{"compound": "BaIn₄La", "space_group": "#191", "method": "DFT-r2SCAN", "volume [Å³/atom]": 31.6}
{"compound": "Ca₂CoPt₃", "space_group": "#166", "method": "r²SCAN+SOC", "remark": "not the ground state", "density of states within about 0.2 eV of the Fermi level [states/eV per atom]": 0.509, "largest spin moment on one atom [μB]": 1.911, "largest orbital moment on one atom, in size [μB]": 0.089}
{"compound": "S₄Se₂Sn₂Zr", "space_group": "#156", "system": "+1.5% [112̄0] uniaxial strain", "method": "r²SCAN+D3(BJ)", "energy relative to the unstrained cell [meV/atom]": 1.910, "uniaxial stress, positive in tension [GPa]": 1.689}
{"compound": "P₂Pd", "space_group": "#15", "method": "DFT-PBEsol", "energy of formation [eV/atom]": -0.50}
{"compound": "B2 NiMn", "space_group": "Pm-3m", "system": "+4.5% uniaxial strain along [111]", "experiment": "unstrained NiMn (Pm-3m): volume = 13.23 Å³/atom (diffraction)", "method": "MACE-MPA-0 (machine-learned potential)", "volume [Å³/atom]": 13.0}
{"compound": "ZrGeO4", "space_group": "I41/a", "method": "DFT-PBEsol", "energy of formation [eV/atom]": -2.69}
{"compound": "CrP", "space_group": "Cmcm", "experiment": "CrP (Pnma): formation enthalpy = -124 kJ/mol (give or take 0.044, at 298 K, by chemical transport)", "method": "RPA@r²SCAN", "energy of formation [eV/atom]": -0.23}
{"compound": "LiNbO3-type MgTiO3", "space_group": "R3c", "system": "+1% uniaxial strain along [11-20]", "experiment": "unstrained MgTiO3 (R-3): band gap = 3.7 eV (298 K)", "method": "r²SCAN+D3(BJ)-ATM", "computed band gap [eV]": 3.87}
{"compound": "K₃SbTe₄", "space_group": "#217", "method": "DFT-PBEsol", "volume [Å³/atom]": 37.1}
{"compound": "Al₃Y", "space_group": "#221", "system": "using the Mg₃Y cell parameters", "method": "WC", "lowest optical phonon at the zone centre (negative if imaginary) [cm⁻¹]": 65.57}
{"compound": "F₆MgV₂", "space_group": "#12", "method": "rVV10", "remark": "not the ground state", "bulk modulus [GPa]": 42}
{"compound": "CdMgS₂Se₂Zn₂", "space_group": "#5", "system": "-2.25% (001) biaxial strain", "method": "DFT-HSE06", "computed smallest direct gap [eV]": 2.745, "energy relative to the unstrained cell [meV/atom]": 6.417, "mean in-plane stress, positive in tension [GPa]": -1.950}
{"compound": "AlGaGe₂Ta₈", "space_group": "#89", "method": "DFT-r2SCAN", "lattice constant a [Å]": 6.271, "lattice constant c [Å]": 5.122, "density [g/cm³]": 13.93, "mean distance to the nearest neighbour [Å]": 2.638, "shortest distance from Ta to its first shell of neighbours [Å]": 2.676, "longest distance from Ta to its first shell of neighbours [Å]": 3.351}
{"compound": "CaCO3", "space_group": "C2/m", "experiment": "CaCO3 (R-3c): volume = 12.27 Å³/atom (diffraction)", "method": "DFT-PBEsol", "volume [Å³/atom]": 11.7}
{"compound": "Br₆Li₂NaSb", "space_group": "#148", "method": "DFT-PBEsol", "computed smallest direct gap [eV]": 2.983}
{"compound": "AlBiSe₃", "space_group": "#160", "method": "DFT (LDA)", "computed smallest direct gap [eV]": 0.854}